Calculated properties

With r²SCAN, we obtain for MgZn3Cl8 in C2 a hole effective mass (harmonic mean over directions) of 1.427 m₀, a VRH shear modulus G of 5.76 GPa, a Hill Young's modulus E_H of 14.20 GPa, a maximum phonon frequency at Γ (simulation cell) of 367.9 1/cm, a VRH Poisson's ratio of 0.232 and a longitudinal wave velocity of the polycrystalline aggregate of 2.507 km/s.
With HSE, we obtain for Pb₄SrSe₄S in Immm, no. 71 a hole effective mass (harmonic mean over directions) of 0.191 m₀, a VRH shear modulus G of 28.30 GPa, a Hill Young's modulus E_H of 71.58 GPa, a maximum phonon frequency at Γ (simulation cell) of 189.9 1/cm, a mixing enthalpy with respect to Immm SrPb₄Se₅ and Immm SrPb₄S₅ of 1.991 meV/atom and a VRH Poisson's ratio of 0.265.
Calculations on mercury zinc telluride (HgZnTe₂) in P4̄m2, no. 115 with HSE yield a cell volume per atom of 32.1 Å3/atom.
With evGW@r²SCAN, we obtain for InGeS₃ in P3̄1m, no. 162 a calculated band gap E_g of 2.40 eV.
Calculations on Y₃LaTe₄F₄ in P2/m, no. 10 with LDA (remark: doubtful: it includes the strain energy of another functional's geometry) yield a mixing enthalpy with respect to R3̄m LaTeF and R3̄m YTeF of 46.11 meV/atom.
With HSE, we obtain for Zn₃HgSe₂Te₂ in P3m1, no. 156 (-1.5% [112̄0] uniaxial strain) a calculated direct band gap of 0.454 eV.
With HISS, we obtain for intermetallic PtLi₂In in P4/mmm, no. 123 a density of states within about 0.2 eV of the Fermi energy of 0.304 states/eV per atom and an average band velocity magnitude at E_F of 9.183 10⁵ m/s.
Calculations on sodium bismuth telluride (NaBiTe₂) in R3̄m, no. 166 with TPSS yield a calculated direct band gap of 1.394 eV.
Calculations on cesium sodium tantalum oxide (CsNaTa₂O₆) in Fm3̄m, no. 225 with GGA-PBEsol (remark: without LO-TO splitting) yield an ω_max(Γ) of 868 1/cm.
Calculations on Ta2PtAl3 in R-3m (on the lattice of Ta2CoAl3) with r²SCAN yield a phonon-limited basal-plane resistivity at 300 K of 16.61 micro-ohm cm, a ρ_c (phonon-limited, 300 K) of 11.97 micro-ohm cm, an e-ph coupling constant of 0.213 and a 300 K electron mean free path of 11.19 nm.
With AM05, we obtain for potassium platinum sulfide (K₂PtS₂) in Immm, no. 71 a cell volume per atom of 24.2 Å3/atom. In experiments on it, the volume is 23.82 Å³/atom (diffraction).
With optB88-vdW+SOC, we obtain for calcium platinum copper silicide (CaPtCuSi₂) in I4̄m2, no. 119 a density of states within about 0.2 eV of the Fermi energy of 0.450 states/eV per atom.
Calculations on intermetallic NiIr₂ in P3̄m1, no. 164 with r²SCAN+rVV10 yield a net magnetic moment μ of 0.19 μB/atom.
With LDA, we obtain for tungsten boride (WB₂) in R3̄m, no. 166 a density of states within about 0.2 eV of the Fermi energy of 0.120 states/eV per atom.
Calculations on Hf2Ru in P-3m1 with rev-vdW-DF2 (remark: doubtful: it includes the strain energy of another functional's geometry) yield a formation enthalpy of -0.35 eV per atom.
Calculations on RbPbI3 in I4/mcm with r²SCAN yield a hole effective mass (harmonic mean over directions) of 0.246 m₀.
Calculations on scandium aluminum nitride (Sc₄AlN₅) in I4/m, no. 87 with GGA-PBEsol yield a cell volume per atom of 10.7 Å3/atom.
With GGA-PBEsol, we obtain for Ti₂NAs in R3m, no. 160 a bulk modulus B of 195 GPa.
Calculations on SrLaAg2Ga2 in P-3m1 (+2.4% uniaxial strain along [11-20]) with GGA-PBEsol (remark: doubtful) yield a strain-induced change in total energy of 2.557 meV/atom.
With AFQMC, we obtain for calcium sulfide (CaS₂) in C2/c, no. 15 a cohesive energy per atom of 4.172 eV per atom.
Calculations on hafnium titanium telluride (Hf₂TiTe₆) in P3̄m1, no. 164 (+2% (0001) biaxial strain, out-of-plane dimension fixed) with rVV10 yield a density of states within about 0.2 eV of the Fermi energy of 0.393 states/eV per atom and a mean in-plane stress σ_∥ (positive = tensile) of 1.788 GPa.
With HSE, we obtain for B₅P₃AsSb in R3m, no. 160 (remark: doubtful: it includes the strain energy of another functional's geometry) a formation enthalpy of -0.15 eV per atom.
With GGA-PBEsol, we obtain for chalcopyrite ZnSiP2 in I-42d (+0.8% uniaxial strain along [100]) a cell volume per atom of 18.8 Å3/atom.
Calculations on Ni2CuAl in P4/mmm with GGA-PBEsol yield a bulk resistivity at room temperature of 8.7 micro-ohm cm.